- Zn2SiO4 (I-42d), at 5 GPa: HSE06 hybrid DFT computed lowest direct bandgap 4.890 eV [experiment: Zn2SiO4 (willemite, R-3) at ambient pressure: band gap 5.4 eV]
- 2H-copper aluminum dioxide (P63/mmc): SCAN+rVV10 computed lowest direct bandgap 2.815 eV
- monoclinic Ba1 S4 Ti1 (C2/c): PBEsol0 computed lowest direct bandgap 3.200 eV
- Mg2PbSe2Te (Cmc21), on the lattice of Mg2CdSe2Te: HSE06 hybrid DFT computed lowest direct bandgap 2.684 eV, directional harmonic mean hole mass ⟨1/m_h*⟩⁻¹ 0.762 m_e
- monoclinic H1 O1 Sc1 Se1 (P21/m), constrained to the LuHOSe lattice: r2SCAN meta-GGA computed lowest direct bandgap 2.188 eV
- LiNbO3-type ZnPbO3 (R3c): optB86b-vdW+U computed lowest direct bandgap 0.467 eV
- orthorhombic Hg1 S2 Se2 Zn3 (Pmm2): HSE12s computed lowest direct bandgap 1.758 eV, directional harmonic mean hole mass ⟨1/m_h*⟩⁻¹ 0.360 m_e, Hill-averaged shear modulus G_H 27.16 GPa, aggregate Young's modulus Y (VRH) 71.64 GPa, polycrystalline Poisson's ratio ν (Hill average) 0.319, longitudinal wave speed c_L in a polycrystal 4.268 km s⁻¹
- trigonal Mo4 Se1 Te7 (P3m1): DFT-LDA computed lowest direct bandgap 0.602 eV
- Cu2GeSe3 (Cc), +3.6% shear strain between [100] and [010]: r2SCAN0 computed lowest direct bandgap 1.236 eV [experiment: unstrained Cu2GeSe3 (Cc): band gap 0.81 eV (300 K, optical absorption edge)]
- hexagonal Cl1 Sb1 Se1 (P63mc): GW (G0W0 from PBE) computed lowest direct bandgap 1.586 eV
- orthorhombic Ag1 C1 N1 O1 (Cmcm): GW (G0W0 from r2SCAN) computed lowest direct bandgap 3.893 eV
- orthorhombic Pb2 S3 Sn1 (Amm2): HSE06 hybrid DFT computed lowest direct bandgap 1.181 eV
- rhombohedral Hf1 O6 Si1 Zn2 (R3): HISS computed lowest direct bandgap 6.560 eV, directional harmonic mean hole mass ⟨1/m_h*⟩⁻¹ 3.269 m_e, Hill-averaged shear modulus G_H 119.3 GPa, aggregate Young's modulus Y (VRH) 307.0 GPa, elastic constant C11 462.6 GPa, elastic constant C12 191.7 GPa
- Ru2As3P (Pm), +2.4% biaxial strain in the (001) plane: r2SCAN meta-GGA computed lowest direct bandgap 0.847 eV
- rhombohedral Al1 La1 O6 Sc1 Y1 (R3), uniaxially strained by -1.5% along [11-20]: HSE06 hybrid DFT computed lowest direct bandgap 6.152 eV
- hexagonal Ag1 Bi1 Ca1 (P63mc), at 6 GPa: r2SCANh (remark: doubtful) computed lowest direct bandgap 0.599 eV
- cubic Cd1 F3 Na1 (Pm-3m): PBEsol+D3(BJ) computed lowest direct bandgap 4.556 eV
- C14H4S12 (P21): HSE06+D3 computed lowest direct bandgap 2.196 eV
- delta-gallium monoselenide (P63mc), uniaxially strained by +2.4% along [1-100]: PBE0 computed lowest direct bandgap 2.243 eV [experiment: GaSe (P63mc): band gap 3.0 eV (film, 2 layers, 77 K, scanning tunnelling spectroscopy)]
- triclinic C7H16F3NO3S (P-1), at 2 GPa: HSE06+D3 computed lowest direct bandgap 8.340 eV
- SrSbVO5 (P-1), -2% biaxial strain in the (100) plane: HSE06 hybrid DFT computed lowest direct bandgap 3.651 eV, E_strained − E_unstrained 3.059 meV atom⁻¹, direction-averaged in-plane stress σ_ip (positive for tension) -1.354 GPa
- orthorhombic lead(II) carbonate (Pmmn), at 8 GPa: DFT-LDA computed lowest direct bandgap 3.743 eV [experiment: PbCO3 (Pnma) at ambient pressure: band gap 4.4 eV]
- cubic silicon(IV) chloride (I-43m): DFT-LDA computed lowest direct bandgap 5.520 eV
- monoclinic C10H16N4O4 (P21/c): HSE06+D3(BJ) computed lowest direct bandgap 4.926 eV